DFT results

| crystal | space group | system | observed | theory | remark | result |
|---|---|---|---|---|---|---|
| Au2Ag7In2Sn | Amm2 | - | - | GGA-PBE | - | computed band gap 0.00 eV |
| Ca<sub>2</sub>Si<sub>3</sub>C | R32 | neutral carbon monovacancy (V<sub>C</sub>), 24-atom host supercell | - | GGA-PBE | - | electronic density of states near the Fermi level (within about 0.4 eV) 0.292 states/eV per atom |
| CsCl-type CaTl | - | neutral hydrogen interstitial (H<sub>i</sub>), 32-atom supercell, Tl-rich conditions | - | r2SCAN+D4 | - | energy of formation 0.26 eV |
| SnSi<sub>3</sub>Ge<sub>4</sub> | C2 | boron at the silicon position (B<sub>Si</sub>) (site 3 of 3), 1 out of 12 | - | GGA-PBEsol | - | ΔE<sub>sub</sub> 0.84 eV |
| Al<sub>3</sub>InN<sub>4</sub> | Pm-3m | neutral aluminum-on-indium antisite defect (Al<sub>In</sub>), 32 atoms per supercell, pure elements as reference | - | MACE-MPA-0 (machine-learned potential) | - | energy of formation -4.76 eV |
| YTi2Ga4 | I4/mmm | Si substituting for Ga, 25% Si | - | WC | - | electronic density of states near the Fermi level (within about 0.4 eV) 0.699 states/eV per atom |
| CoS2 | Pa-3 | - | ordered moment = 0.85 μB (for Co, neutron diffraction) | GGA-PBE | - | electronic density of states near the Fermi level (within about 0.4 eV) 0.532 states/eV per atom; spin polarization near E<sub>F</sub> 35.27 %; maximum local spin moment 0.759 μ_B |
| InAlAsSb | P3m1 | lead at the indium position (Pb<sub>In</sub>), 1 out of 9 | - | GGA-PBE | doubtful: it includes the strain energy of another functional's geometry | ΔE<sub>sub</sub> 0.90 eV |
| Cs<sub>2</sub>ZnCdCl<sub>3</sub>Br<sub>3</sub> | P3m1 | - | - | GGA-PBEsol | doubtful: it includes the strain energy of another functional's geometry | E<sub>form</sub> -1.47 eV/atom |
| IrPt | P4/mmm | - | - | r2SCAN meta-GGA | - | ρ<sub>0</sub> × λ (∥ c) 3.654 10⁻¹⁶ Ω m² |
| CdPtF<sub>6</sub> | R-3 | indium at the cadmium position (In<sub>Cd</sub>), 1 out of 4 | - | GGA-PBEsol | doubtful | total magnetization of the cell 0.408 μ_B; maximum local spin moment 0.078 μ_B |
| Y<sub>2</sub>AlGaO<sub>6</sub> | R-3 | - | - | BLYP | doubtful: the cell and its end members may not have kept one structure | formation energy referenced to the R-3c phases of YAlO<sub>3</sub> and YGaO<sub>3</sub> 5.266 meV per atom |